Calculated properties

## hexagonal delafossite copper scandium oxide, -1% (0001) biaxial strain
PET-OMat-S (machine-learned potential) results
mean atomic volume: 12.9 Å3/atom
experimental value: unstrained CuScO2 (P63/mmc): volume 12.79 Å³/atom (250 K, diffraction)

## LiC6 (space group P6/mmm), +1.5% biaxial strain in the (0001) plane
GFN1-xTB (tight binding) results
mean atomic volume: 8.7 Å3/atom

## Cs$_2$CuAlI$_6$ (space group Fm$\bar{3}$m)
PET-MAD-S 1.6 (machine-learned potential) results
mean atomic volume: 37.3 Å3/atom

## tungsten disulfide (WS$_2$) (space group P2$_1$/c), -3% [001] uniaxial strain
GFN1-xTB (tight binding) results
mean atomic volume: 16.8 Å3/atom
experimental value: unstrained WS2 (R3m): volume 17.74 Å³/atom (diffraction)

## AuCu4Al5 (space group C2/m)
PBE results
mean atomic volume: 14.9 Å3/atom

## TaNbN$_2$ (space group C2/m)
LDA results
mean atomic volume: 10.4 Å3/atom

## GaAl$_5$PAs$_5$ (space group Cm)
MACE-MPA-0 (machine-learned potential) results
mean atomic volume: 22.9 Å3/atom

## Ge$_2$VBiS$_5$ (space group P3m1)
rVV10 results
mean atomic volume: 21.7 Å3/atom

## Rh$_2$AuAg (space group P2/m)
MACE-MPA-0 (machine-learned potential) results
mean atomic volume: 15.9 Å3/atom

## HfZrTi$_4$N$_6$ (space group C2)
PBEsol results
mean atomic volume: 10.1 Å3/atom

## Ba2InTaO6 (space group P4/mmm)
r2SCAN+rVV10 results
mean atomic volume: 14.3 Å3/atom

## SrNbO$_3$ (space group Imma)
MACE-MPA-0 (machine-learned potential) results
mean atomic volume: 13.4 Å3/atom
experimental value: SrNbO3 (Pnma): volume 13.07 Å³/atom (diffraction)

## MoPtNi (space group Imm2), +1% [001] uniaxial strain
PBEsol results
mean atomic volume: 13.5 Å3/atom

## GaAl2 (space group P-3m1), +2.4% biaxial strain in the (0001) plane
PET-OMat-S (machine-learned potential) results
mean atomic volume: 17.5 Å3/atom

## Mg$_3$ZnSe$_4$ (space group Cm)
PBE results
mean atomic volume: 26.1 Å3/atom

## fcc platinum
r2SCAN results
mean atomic volume: 15.3 Å3/atom
experimental value: volume 15.09 Å³/atom (diffraction)

## wurtzite ZnS (space group P63mc)
PBE+D3(BJ) results
mean atomic volume: 19.6 Å3/atom
experimental value: volume 19.81 Å³/atom (diffraction)

## AgLiSb$_2$F$_{12}$ (space group R$\bar{3}$m), P = 10 GPa
PET-MAD-S 1.6 (machine-learned potential) results
mean atomic volume: 14.5 Å3/atom

## gamma-CuBr (space group F-43m), +0.8% uniaxial strain along [110]
PBEsol results
mean atomic volume: 21.9 Å3/atom
experimental value: unstrained CuBr (F-43m): volume 23.03 Å³/atom (diffraction)

## Sn2SSe (space group R-3m), R-3m order with 38% unlike pairs
PBEsol results
mean atomic volume: 25.0 Å3/atom

## NbSTe (space group P$\bar{6}$m2)
r2SCAN+rVV10 results
mean atomic volume: 23.1 Å3/atom

## ZrNbSi4 (space group Amm2)
PET-MAD-S 1.6 (machine-learned potential) results
mean atomic volume: 15.7 Å3/atom

## PbZnSeTe (space group R3m)
r2SCAN results
mean atomic volume: 33.9 Å3/atom

## cubic gallium antimonide, +1.6% [001] uniaxial strain
PBEsol results
mean atomic volume: 28.7 Å3/atom